Calculated properties

DFT-PBEsol gives the (010) surface of α-PbF2 (Pnma) (3.9 Å film) a VBM depth below vacuum of 6.84 eV.

DFT-PBEsol gives rutile-type SiO2 a highest Gamma-point phonon wavenumber of the calculated cell of 924.4 cm-1.

rev-vdW-DF2 gives the (100) surface plane of Cu2 Ge1 Te3 (Imm2) (8.5 Å thick film) (remark: doubtful) a density of states within about 0.2 eV of the Fermi energy of 0.283 states/eV per atom.

In experiments on bulk MgSiN2 (wurtzite-type superstructure, orthorhombic, Pna21), the band gap is 5.6 eV (powder, X-ray absorption and emission spectroscopy). LAK predicts that the (010) surface plane of beta-NaFeO2-type MgSiN2 (9.7 Å thick film) has a theoretical band gap of 3.41 eV.

MACE-MPA-0 (machine-learned potential) predicts that antimony at the tin position (site 2 of 2) in Ge5 Si3 Sn2 (Cm) (1 out of 6) has a ΔE_sub of 0.19 eV.

PBE+D3(BJ) predicts that I4 Pb1 Sn1 (P2/m) has a static dielectric constant κ of 19.4.

MACE-MPA-0 (machine-learned potential) predicts that Co1 Ni1 Si2 (P2_1) has a mean atomic volume of 10.9 Å3/atom.

rigid-ion Morse (force field) gives the (010) surface of SrCuFeO3 (Amm2) (5.9 Å film) a surface energy γ of 1.47 J/m2.

Experiment gives In2 Te5 (phase not stated) a formation enthalpy of -175.3 kJ/mol, or -0.2596 eV/atom (298.15 K). DFT-PBE gives In2 Te5 (I4/m) (remark: doubtful: it includes the strain energy of another functional's geometry) an enthalpy of formation of -0.20 eV per atom.

DFT-PBEsol predicts that the (100) surface plane of Al4 Ga1 Sb5 (Imm2) (6.5 Å thick film) has a surface energy γ of 0.65 J/m2.

Tersoff (force field) predicts that the (10-10) surface of wurtzite ZnO (P63mc) (11.2 Å film) has a surface energy γ of 0.59 J/m2.

RPBE gives Be2 Nb1 Si2 Y1 (P-3m1) a density of states within about 0.4 eV of the Fermi energy of 0.249 states/eV per atom.

DFT (LDA) predicts that Sb substituting for Ge in Ge3Si3N8 (R3) (1 in 6) has a unit-cell edge length a of 9.397 Å, a c lattice constant of 5.845 Å, a mean dopant–neighbour distance over the 4 closest atoms of 2.030 Å and a per-atom volume change ΔV/V_0 of 3.000 %.

DFT-PBEsol predicts that Al8P4Sb3As (R3m) has a crystallographic density D_x of 3.392 g/cm3, a mean distance to the closest neighbouring atom of 2.434 Å, a unit-cell edge length a of 8.132 Å, a c lattice constant of 20.00 Å, an average distance from As to its 4 nearest neighbors of 2.475 Å and an average distance from Sb to its 4 nearest neighbors of 2.595 Å.

Measurements on undoped InSe (P63/mmc) find a band gap of 1.28 eV. PBE0 gives zinc at the indium position in β-InSe (P6_3/mmc) (1 out of 16) a theoretical widest band gap in the vicinity of the Fermi level of 0.844 eV and a theoretical energy separation between the highest filled and lowest empty states of 0.000 eV.

HSE06@PBE predicts that a (10-10) film of ZnSe (about 14 Å thick, with S for the outermost Se) has a theoretical minimum direct band gap of 2.769 eV.